DFT results

When the (110) surface of CaFe3Ti4O12 (space group Im-3) is calculated with r²SCAN+U (remark: with the H2O split), the E_ads (H2O, metal/metalloid ion site) is -1.44 eV and the ΔΔE_ads(H2O − NH3) at a metal/metalloid ion site is -0.38 eV.

When YPS (space group Pnma) is calculated with HSE06 hybrid DFT, the calculated smallest valence-to-conduction band separation at the same k-point is 0.86 eV.

When La6CoSn2 (space group Fm-3m) is calculated with r2SCAN meta-GGA (remark: another defect is cheaper), the minimum site-exchange energy of two unlike atoms is 2.26 eV.

We ran QSGW with the vertex on InP and found that its bandgap Eg (QSGW + vertex) is 1.46 eV and its lowest direct QP bandgap (QSGW incl. vertex correction) is 1.46 eV. Experiment gives it a band gap of 1.34 eV (zincblende, 300 K, direct) and a band gap of 1.42 eV (Varshni fit to 0 K).

When Ga3Zr4Ge (space group Pmma) is calculated with r2SCAN meta-GGA, the shear modulus is 75 GPa and the elastic modulus (E) is 188 GPa.

When the ordered BeSn0.5Ge0.5P2(001) surface (space group I-4) is calculated with r2SCAN meta-GGA (remark: may be polar), the specific surface energy is 1.1 J m⁻².

When the Hf3Ge(210) surface (space group P4_2/n) is calculated with r2SCAN meta-GGA, the specific surface energy is 2.0 J m⁻².

When LaTlP2S6 (space group P2_1/c) is calculated with PBEsol, at the ground state's structure, the estimated EC − E_5d(Ce³⁺) is 0.36 eV.

We ran r2SCAN meta-GGA on Al2CuV (space group P4/mmm) and found that its density is 5.13 g cm⁻³, its formation energy with respect to competing phases is -19 meV/atom, its cohesive energy Ec is 4.25 eV per atom and its density of states at the Fermi energy is 0.33 per eV per atom.

We ran r2SCAN meta-GGA on the (111) surface of Mg8InSb7F40 (space group P1) and found that its specific surface energy is 0.5 J m⁻².

We ran RPBE on the ullmannite-type PdSbTe(210) surface and found that its specific surface energy is 0.4 J m⁻².

We ran r²SCAN+U on the WFeSr2O6(010) surface (space group P2_1/c) and found that its E_ads (H2O, metal/metalloid ion site) is -0.96 eV, its E_ads (CO, metal/metalloid ion site) is -0.31 eV and its ΔΔE_ads(CO − H2O) at a metal/metalloid ion site is 0.65 eV.

When ZrSe3 (space group P2_1/m) is calculated with a fit to the RPA's screening (on r²SCAN's bands), the screening parameter μ is 1.27 Å⁻¹.

We ran r2SCAN meta-GGA on Cu3BeSe4 (space group I-42m) and found that its formation energy from the elements is -0.3 eV per atom.

When the Pt5Sr(10-10) surface (space group P6/mmm) is calculated with r2SCAN meta-GGA, the r²SCAN adsorption energy E_ads of molecularly adsorbed N2 is -1.27 eV.

We ran r²SCAN+rVV10 on the (041) surface of YOsB4 (space group Pbam) and found that its specific surface energy is 2.5 J m⁻².